Simulation summary

r²SCAN+D3(BJ) run on rhombohedral WSTe (R3m, #160), ultrathin sheet, 2L (remark: doubtful) finished: work function φ = 3.07 eV
DFT-PBEsol run on Hf2ZrC3 (Immm), (001) surface, 4.9 Å film finished: work function φ = 3.72 eV
DFT-PBEsol run on Ta3Nb2 (C2/m), (001) surface, 15.4 Å film finished: work function φ = 3.38 eV
DFT-PBEsol run on tetragonal IrNa₄O₄ (I4/m, #87), (001) facet, film 4.7 angstroms in thickness finished: work function φ = 3.11 eV
DFT-PBE run on orthorhombic IrTaSi (Pnma, #62), (010) facet, film 7.6 angstroms in thickness finished: work function φ = 4.84 eV
DFT (LDA) run on TiAl2, (010) film, about 12 Å thick, with Ir for the outermost Al finished: work function φ = 4.43 eV
DFT-r2SCAN run on TiSi, (100) thin film, ~11 Å thick finished: work function φ = 3.84 eV
DFT-PBEsol run on L21 InMnNi₂, (110) facet, film 4.3 angstroms in thickness finished: work function φ = 4.28 eV
revPBE run on WS₂, Cl atom occupying a S lattice site (ClS) in a sheet, in-plane εxx = εyy = -2%, 1/24 substitution (remark: doubtful) finished: work function φ = 3.85 eV
DFT (LDA) run on HfC, (110) thin film, ~14 Å thick finished: work function φ = 3.93 eV
DFT (LDA) run on cubic AlFe (Pm3̄m, #221), (110) facet, film 10.2 angstroms in thickness finished: work function φ = 4.74 eV
DFT-PBEsol run on IrSi (P213), (001) surface, 7.1 Å film finished: work function φ = 4.79 eV; vs measured: IrSi (Pnma): work function = 5.08 eV (photoemission in UHV)